| Crystal | Symmetry | Theory | Remark | Formation energy [eV/atom] | experimental value |
|---|---|---|---|---|---|
| ScWN3 | P21/m | PBEsol | - | -1.05 | - |
| ordered K0.4Na0.6H | C2/m | HSE06 | - | -0.21 | - |
| Hg3Ga3S3Te2Se | P31m | HSE06+D3(BJ) | - | -0.33 | - |
| Cs3AgO2 | Ibam | MACE-MPA-0 (machine-learned potential) | - | -0.92 | - |
| CaPdGa2Ge | I4mm | HSE06 | doubtful: it includes the strain energy of another functional's geometry | -0.68 | - |
| Zn8SeTe7 | P-4m2 | BLYP+D3(BJ) | - | -0.35 | - |
| Be2Sn2P3Sb | C2 | HSE06 | - | -0.19 | - |
| TiCu3 | P6_3/mmc | MACE-MPA-0 (machine-learned potential) | - | -0.04 | - |
| LuGa4AlP6 | P3m1 | r²SCAN+SOC | - | -0.63 | - |
| Na6B2AsP3 | R3 | PBEsol | - | -0.28 | - |
| Re4S4Te3Se | R3m | vdW-DF3-opt1 | - | -0.47 | - |
| YLuBiO2 | I4mm | MACE-MPA-0 (machine-learned potential) | - | -2.78 | - |
| K2TiH6 | P-62m | MS2 | - | -0.32 | - |
| PdNi2Ga | P4/mmm | r2SCAN | - | -0.30 | - |
| HfNi3 | Pm-3m | PET-OMat-S (machine-learned potential) | - | -0.51 | HfNi3 (P63/mmc): formation enthalpy -200 kJ/mol |
| CaCu2In | P4/mmm | PBEsol | - | 0.01 | - |
| Nb3VS10 | Pm | LDA | doubtful: it includes the strain energy of another functional's geometry | -0.92 | - |
| CaTlO6Br | P312 | LDA | - | -0.80 | - |
| SnZn4Se5 | Imm2 | MACE-MPA-0 (machine-learned potential) | - | -0.58 | - |
| Pb2SO | Pmc2_1 | rVV10 | - | -0.82 | - |
| MgCdMn4Te6 | P3m1 | optB88-vdW | not the ground state; doubtful: it includes the strain energy of another functional's geometry | -0.20 | - |
| Ta3RuVN5 | P3m1 | LDA | doubtful: it includes the strain energy of another functional's geometry | -1.31 | - |
| MoPd3 | I4/mmm | RPA@PBEsol | doubtful: it includes the strain energy of another functional's geometry | -0.10 | - |
| ordered Zn0.5Cd0.5Cl2 | P222_1 | r2SCAN | - | -1.33 | - |
| YTeH | P-6m2 | SevenNet-0+D3(BJ) (machine-learned potential) | - | -1.24 | - |
| MgGaTlSe2Te2 | C2 | PBEsol | - | -0.46 | - |
| Rb2MgZnF6 | Fm-3m | PET-MAD-S 1.6 (machine-learned potential) | - | -3.20 | - |
| Mg3Zn4S7 | R3m | HSE06 | - | -1.22 | - |
| Cd5HgS5Se | P3m1 | r2SCAN | - | -0.72 | - |
| Nb2V2C3 | R3m | r2SCAN | - | -0.55 | - |
| Cd2Zn2S3Se | Cmm2 | r²SCAN+D3(BJ) | doubtful: it includes the strain energy of another functional's geometry | -0.88 | - |
| SiGe2P3 | P-1 | LDA | - | -0.04 | - |